{"compound": "Ti2FeIr", "space_group": "P4/mmm", "method": "SevenNet-l3i5 (machine-learned potential)", "remark": "without LO-TO splitting", "highest zone-center phonon frequency [cm⁻¹]": 320}
{"compound": "Ruddlesden-Popper strontium orthotitanate", "space_group": "I4/mmm", "system": "+4.5% uniaxial strain along [110], other dimensions held", "method": "PBEsol", "remark": "without LO-TO splitting", "highest zone-center phonon frequency [cm⁻¹]": 552, "experiment": "unstrained Sr2TiO4 (I4/mmm): highest zone-centre phonon 578 cm⁻¹ (powder, Raman)"}
{"compound": "Ag₃Ti₂", "space_group": "I4/mmm", "method": "PET-OMat-S (machine-learned potential)", "remark": "without LO-TO splitting", "highest zone-center phonon frequency [cm⁻¹]": 194}
{"compound": "CdAgCsSe₂", "space_group": "I4̄m2", "method": "BLYP", "remark": "without LO-TO splitting", "highest zone-center phonon frequency [cm⁻¹]": 149}
{"compound": "Rb₂AsGeH", "space_group": "P2₁/m", "method": "SG4", "remark": "without LO-TO splitting", "highest zone-center phonon frequency [cm⁻¹]": 1554}
{"compound": "C18H12N2O2", "space_group": "C2", "system": "at 6 GPa", "method": "r²SCAN+D3(BJ)", "remark": "without LO-TO splitting", "highest zone-center phonon frequency [cm⁻¹]": 3305}
{"compound": "Ag₂Pd₆B", "space_group": "Fm3̄m", "method": "MACE-MPA-0 (machine-learned potential)", "remark": "without LO-TO splitting", "highest zone-center phonon frequency [cm⁻¹]": 494}
{"compound": "FeMoLu", "space_group": "Imma", "method": "SevenNet-0 (machine-learned potential)", "remark": "without LO-TO splitting", "highest zone-center phonon frequency [cm⁻¹]": 241}
{"compound": "Ni₂PdPt₂Fe₃", "space_group": "Pmmm", "method": "SevenNet-0 (machine-learned potential)", "remark": "doubtful: it relaxed to a cell whose proportions differ from the given one's by over 8%; without LO-TO splitting", "highest zone-center phonon frequency [cm⁻¹]": 242}
{"compound": "ordered Hf₀.₇₅Zr₀.₂₅O₂", "space_group": "P4̄2m", "method": "r²SCAN", "remark": "without LO-TO splitting", "highest zone-center phonon frequency [cm⁻¹]": 729}
{"compound": "NbHfBaNaO₆", "space_group": "F4̄3m", "method": "SevenNet-0 (machine-learned potential)", "remark": "without LO-TO splitting", "highest zone-center phonon frequency [cm⁻¹]": 825}
{"compound": "lithium carbodiimide (Li₂CN₂)", "space_group": "I4/mmm", "system": "-0.5% biaxial strain in the (001) plane", "method": "LDA", "remark": "without LO-TO splitting", "highest zone-center phonon frequency [cm⁻¹]": 2100, "experiment": "unstrained Li2CN2 (I4/mmm): highest zone-centre phonon 2035 cm⁻¹ (powder, diffuse-reflectance FTIR)"}